Computed values

We ran HISS on Mo$_2$WPt$_6$Cu$_3$ (Cmmm) ((001) biaxial strain, ε = +2%) and found that its average DOS within approximately ±0.4 eV of the Fermi level is 0.352 states/eV per atom.

When SnGe3S2TeSe (Cm) is calculated with LDA (remark: doubtful: the gap is so narrow that the bands may be crossed or inverted), the computed E$_g$^dir is 0.226 eV.

When TbMnSb$_2$ (P4/nmm) is calculated with GGA-PBEsol, the formation energy per atom is -0.56 eV atom⁻¹.

We ran rVV10 on C8Br8O2Te2 (P-1) (remark: doubtful) and found that its conduction-band effective mass is 3.23 m0.

We ran r2SCAN+D3(BJ) on UH2O4 (Cmce) (+3% biaxial strain in the (100) plane) and found that its mean atomic volume is 11.1 A^3/atom. When unstrained UH2O4 (Pbca) is measured, the volume is 12.59 Å³/atom (diffraction).

We ran HSE on Mn$_2$PtPdNi$_2$ (P4/mmm) (at 4 GPa) and found that its net magnetization is 1.75 μB per atom.

When GeS2 (P42/nmc) (at 2 GPa) is calculated with HSE06+D3, the conduction-band effective mass is 0.24 m0.

When Ag3Be2F7 (I4/mmm) (at 16 GPa) is calculated with r²SCAN, the mean atomic volume is 9.4 A^3/atom.

We ran revPBE0 on SrLi$_2$Se$_2$ (I4$_1$/amd) and found that its computed band gap is 4.08 eV.

We ran rVV10 on HfSnPt$_2$S$_8$ (P2/m) and found that its mean atomic volume is 21.2 A^3/atom.

We ran r2SCAN+D3(BJ) on CS2 (Pa-3) (at 1.5 GPa) and found that its mean atomic volume is 23.1 A^3/atom.

We ran SG4 on Sc2InS (P63/mmc) and found that its average DOS within approximately ±0.2 eV of the Fermi level is 0.505 states/eV per atom.

We ran HSE on Pd$_2$NiSn (P4/mmm) and found that its Fermi-surface average of v$_F$ is 2.587 10⁵ m/s, its G$_H$ is 66.60 GPa, its E$_{Hill}$ is 176.5 GPa, its elastic modulus C$_{11}$ is 236.2 GPa, its elastic modulus C$_{12}$ is 135.1 GPa and its elastic modulus C$_{13}$ is 132.3 GPa.

We ran r2SCAN+SOC on PtAl$_2$ (I4/mmm) and found that its computed band gap is 0.00 eV. As measured, PtAl2 (Fm-3m) has a band gap of 0 eV (a metal, no gap).

When C$_3$HClTe$_3$ (P2$_1$/c) is calculated with rVV10 (remark: without LO-TO splitting), the highest-frequency Γ mode without LO–TO splitting is 3086 1/cm.

When Nb$_4$Ga$_3$ (P6/mmm) is calculated with GGA-PBEsol, the lowest optical phonon frequency at Γ (imaginary shown as negative) is 82.82 1/cm.